Calculated properties

trigonal CSi3 (space group P3m1) by RPBE -> density of states within about 0.4 eV of the Fermi energy 0.217 states/eV per atom
orthorhombic InGaAlSb3 (space group Imm2) by PBEsol -> formation energy -0.1 eV atom⁻¹
trigonal W2Mo2SSe7 (space group P3m1), W-site Nb (NbW) (site 2 of 2), 1 in 6 by LDA (remark: doubtful: it includes the strain energy of another functional's geometry) -> ΔE_sub -1.0 eV
trigonal SnGe7Si4 (space group P3m1), neutral Ge antisite on the Si site (GeSi) (site 1 of 4), 36-atom cell, from the pure elements by SevenNet-0 (machine-learned potential) -> ΔEf 0.0 eV
rhombohedral Ta3Nb3HgSn (space group R3) by RPBE (remark: doubtful: it includes the strain energy of another functional's geometry) -> formation energy referenced to the Pm-3 phases of Nb6HgSn and Ta6HgSn -4.128 meV/atom
monoclinic Zn4S3Se (space group Pm), Zn-site In (InZn) (site 1 of 4), 12.5% In by PBEsol -> cell parameter a 6.430 Å, unit cell dimension b 3.890 Å, lattice constant c 6.762 Å, doped-site bond distance d_avg, averaged over the 4 nearest neighbours 2.599 Å, relative change in mean atomic volume 5.663 %
monoclinic Ta2Nb4AsP5 (space group Cm) by PBE -> calculated HOMO-LUMO gap 0.000 eV
NaBaBi (space group P-62m), (10-10) surface, 7.4 Å film by PET-OMat-S+D3(BJ) (machine-learned potential) -> surface energy σ 0.6 J/m^2
monoclinic Ga3Al2P4As (space group Cm), (010) surface plane, 3.9 Å film by r²SCAN (remark: doubtful: it includes the strain energy of another functional's geometry) -> surface energy σ 0.7 J/m^2
orthorhombic Y2Sc3N5 (space group Immm), N-site C (CN) (site 1 of 3), 10% C by PBEsol -> cell parameter a 3.285 Å, unit cell dimension b 4.674 Å, lattice constant c 16.44 Å, doped-site bond distance d_avg, averaged over the 6 nearest neighbours 2.342 Å, relative change in mean atomic volume 1.104 %
trigonal Se (space group P3_121), neutral O interstitial (O_i), 27-atom cell, from the pure elements by LDA -> ΔEf 0.0 eV
rhombohedral TiCrC2 (space group R-3m), (11-20) surface plane, 8.8 Å film by PBE (remark: doubtful: it includes the strain energy of another functional's geometry) -> surface energy σ 2.7 J/m^2
cubic GdPt3 (space group Pm-3m), (111) surface plane, 11.8 Å film by PBEsol -> electron work function 4.3 eV
chalcopyrite MgSiN2, (110) surface plane, 11.4 Å film by HSE06@PBE -> ionisation energy 6.2 eV
monoclinic In2Al8P5SbAs4 (space group Cm) by PBEsol -> electron effective mass 0.35 m_e
rhombohedral PtTe (space group R-3m) by SevenNet-l3i5 (machine-learned potential) -> volume per atom 24 Å^3/atom; vs measured: volume = 22.65 Å³/atom (diffraction)
Sn (space group Imma), (100) surface, 14.4 Å film by PBEsol (remark: doubtful: it includes the strain energy of another functional's geometry) -> surface energy σ 0.5 J/m^2; vs measured: Sn (I41/amd): mean surface energy = 0.673 J/m² (at melting point, in vacuum, zero creep)
TiNbB2 (space group Pmn21), (100) surface, 7.7 Å film by PBE -> average nearest-neighbor distance 2.047 Å, film thickness t from the outermost nuclear positions 6.223 Å, smallest interatomic separation 1.736 Å
monoclinic Hf5NbC6 (space group C2/m), (010) surface plane, 9.8 Å film by PW91 (remark: doubtful: it includes the strain energy of another functional's geometry) -> surface energy σ 3.6 J/m^2
Ir, (111) film, about 11 Å thick, with Rh for the outermost Ir by PBEsol -> average nearest-neighbor distance 2.668 Å, height difference Δz between the highest and lowest atoms 8.709 Å, substituent–host NN distance in the slab 2.660 Å
orthorhombic Co4NiPt3B4 (space group Amm2) by PBEsol -> Pt–neighbour distance averaged over the 15 closest atoms 2.594 Å
LuNi2B2C (space group I4/mmm), (100) surface, 5.1 Å film by r²SCAN -> electron work function 4.3 eV
tetragonal Sr2TiMnO6 (space group P4/mmm) by WC (remark: not the ground state) -> total magnetic moment per atom 0.3 μB per atom
NaCl-type LaSb, (001) surface plane, 9.8 Å film by PBE -> electron work function 3.7 eV